- Pb$_2$OSe (space group P$\bar{4}$m2, tetragonal): DFT (LDA) formation energy -0.45 eV/atom
- PbZnSSe (space group Pmm2): DFT (LDA) (remark: doubtful: it includes the strain energy of another functional's geometry) formation energy -0.45 eV/atom
- antiperovskite Ca3PbO (space group Pm-3m): revTPSS formation energy -1.60 eV/atom
- VSe$_2$ (space group Pa$\bar{3}$, cubic): PBE+D3(BJ) formation energy -0.50 eV/atom
- Y$_2$AuAgO$_4$ (space group P$\bar{6}$m2, hexagonal): DFT-PBEsol formation energy -2.29 eV/atom
- MgZn3S4 (space group Pm): PET-OMat-S (machine-learned potential) formation energy -0.96 eV/atom
- ordered ZnS0.25Se0.25Te0.5 (space group No. 6): SevenNet-0 (machine-learned potential) formation energy -0.58 eV/atom
- ZrSi$_2$C$_3$ (space group P6$_3$mc, hexagonal): rSCAN (remark: doubtful: it includes the strain energy of another functional's geometry) formation energy -0.13 eV/atom
- Co$_2$K$_2$Cs$_2$O$_5$ (space group P2$_1$/c, monoclinic): PBE+U formation energy -1.49 eV/atom
- BiCu3S3 (space group R-3): MACE-MPA-0 (machine-learned potential) formation energy -0.20 eV/atom [expt.: BiCu3S3 (P212121): formation enthalpy -209.9 kJ/mol (298 K, EMF)]
- RuTiSr$_3$O$_7$ (space group I4mm, tetragonal): DFT-PBE formation energy -2.55 eV/atom
- ordered Sn$_{0.5}$Si$_{0.5}$O$_2$ (space group P$\bar{6}$m2, hexagonal): SevenNet-0+D3(BJ) (machine-learned potential) formation energy -2.02 eV/atom
- GeInSbS$_4$ (space group I$\bar{4}$m2, tetragonal): SevenNet-l3i5 (machine-learned potential) formation energy -0.25 eV/atom
- ZrSrO$_3$ (space group P4mm, tetragonal): PW91 (remark: doubtful: it includes the strain energy of another functional's geometry) formation energy -3.28 eV/atom [expt.: ZrSrO3 (orthorhombic perovskite, Pnma): formation enthalpy -3.664 eV/atom (powder, 298.15 K, emf third-law analysis combined with binary oxide data)]
- BiNbSrS$_6$ (space group P312, trigonal): DFT (LDA) formation energy -0.83 eV/atom
- Pb$_2$MnTaSi$_2$ (space group C2/m, monoclinic): optB88-vdW (remark: doubtful: it includes the strain energy of another functional's geometry) formation energy 0.42 eV/atom
- Pb$_2$ReTaSi$_2$ (space group C2/m, monoclinic): DFT-PBE (remark: doubtful: it includes the strain energy of another functional's geometry) formation energy 0.53 eV/atom
- Nb$_2$TaC$_3$ (space group P$\bar{3}$m1, trigonal): AM05 (remark: doubtful: it includes the strain energy of another functional's geometry) formation energy -0.63 eV/atom
- ordered GaSe$_{0.75}$S$_{0.25}$ (space group R3m, rhombohedral): PBEsol+D3 formation energy -0.63 eV/atom
- Pt$_2$Co$_3$Mn$_5$ (space group P4/mmm, tetragonal): DFT-PBEsol (remark: doubtful: it includes the strain energy of another functional's geometry) formation energy -0.07 eV/atom
- Mo$_2$W$_2$S$_3$Se$_5$ (space group P3m1, trigonal): DFT (LDA) (remark: doubtful: it includes the strain energy of another functional's geometry) formation energy -0.80 eV/atom
- NiPdRuSi$_6$ (space group P3m1, trigonal): DFT-PBE (remark: doubtful: it includes the strain energy of another functional's geometry) formation energy -0.25 eV/atom
- Al$_4$N$_3$P (space group P3m1, trigonal): DFT-PBEsol formation energy -1.01 eV/atom
- ordered Cd$_{0.2}$Zn$_{0.8}$S (space group P3m1, trigonal): DFT-PBE (remark: doubtful: it includes the strain energy of another functional's geometry) formation energy -0.76 eV/atom